First-principles data

When ordered Sn₀.₃Si₀.₇ [I-4m2] (uniaxially strained by +3% along [110]) is calculated with SevenNet-l3i5 (machine-learned potential), the minimum optical phonon frequency ω_min at the Γ point (imaginary modes negative) is 43.68 1/cm.
When AlCo₂Ta [Fm-3m] is calculated with BLYP, the cell volume per atom is 13.7 Å3/atom.
When ordered Mg₀.₂₅Cd₀.₅Zn₀.₂₅Se [R3m] (constrained to the MgCd₂ZnS₄ lattice) is calculated with HSE06, the calculated bandgap is 2.23 eV.
When ZrAg5O3 [P31m] is calculated with vdW-DF, the mean density of states in a window of roughly ±0.2 eV centred on EF is 0.160 states/eV per atom.
We ran PBEsol on SnIn₂I₄ [C2/m] and found that its minimum optical phonon frequency ω_min at the Γ point (imaginary modes negative) is 29.63 1/cm, its average high-frequency dielectric constant is 6.947 and its orientationally averaged refractive index in the long-wavelength limit is 2.636.
When ZnAgAu₂ [P4/mmm] (under an applied pressure of 6 GPa) is calculated with LDA (VWN), the mean density of states in a window of roughly ±0.2 eV centred on EF is 0.266 states/eV per atom and the average Fermi velocity is 10.68 10⁵ m/s.
When BeCdSn2P4 [I-4] is calculated with r²SCAN, the harmonic mean of the directional hole effective masses is 0.212 mₑ.
When disilicon dinitride oxide [Cmc2₁] is calculated with GAM, the cell volume per atom is 11.9 Å3/atom. Experiment gives it a volume of 11.76 Å³/atom (diffraction).
When K₂SiCl₆ [Fm-3m] is calculated with MS2, the calculated minimum direct band gap is 3.719 eV.
When HfAl₂O₅ [Cmcm] is calculated with PBEsol (remark: doubtful: two programs disagree under PBEsol), the static dielectric constant κ is 21.4.
We ran r²SCAN on Zr2Mo [C2/m] (on the lattice of Ti2Mo) and found that its electron-phonon coupling strength λ is 1.375 and its conduction-electron mean free path at 300 K is 2.410 nm.
When Nb4Mo3Pt [Pmmm] (+4.5% biaxial strain in the (001) plane) is calculated with HSEsol, the calculated bandgap is 0.00 eV.